Calculated properties

compound	space group	case	experiment	functional	result
Zr2SSeTe2	P3m1, No. 156	ε_[11-20] = +0.5%, uniaxial	-	rev-vdW-DF2	calculated bandgap energy 0.0 eV
half-Heusler ScPtSb	F-43m, No. 216	-	a = 6.312 Å (powder)	GGA-PBEsol	cell parameter a 6.313 angstrom; ρ 9.552 g cm⁻³; average nearest-neighbor distance ⟨dNN⟩ 2.734 angstrom; mean nearest-neighbour (NN) distance of scandium for a coordination number of 4 2.734 angstrom
Sn2OF2	C2/m, No. 12	-	volume = 18.87 Å³/atom (diffraction)	rVV10	mean atomic volume 19 Å3/atom
Ti6PdPt	Pm-3, No. 200	biaxial ε∥ = +2.25%, (110) plane	-	HISS	frequency of the lowest Γ-point optical mode (negative values denote imaginary frequencies) 121.8 cm⁻¹
LaCdZnAl2	I-4m2, No. 119	-	-	SOGGA	formation energy per atom -0.3 eV/atom
La2Pd2GeAs	P-6m2	-	-	GGA-PBEsol	mean density of states in a window of roughly ±0.2 eV centred on EF 0.588 states/eV per atom; Hill shear modulus 35.09 GPa; aggregate Young's modulus Y (VRH) 94.00 GPa; single-crystal elastic constant C11 172.3 GPa; single-crystal elastic constant C12 105.6 GPa; single-crystal elastic constant C13 66.85 GPa
WZnAl2	I-4m2	-	-	GGA-PBEsol	formation energy per atom -0.1 eV/atom
Ti3Si5	P-62m, No. 189	-	-	r²SCAN	mean atomic volume 14 Å3/atom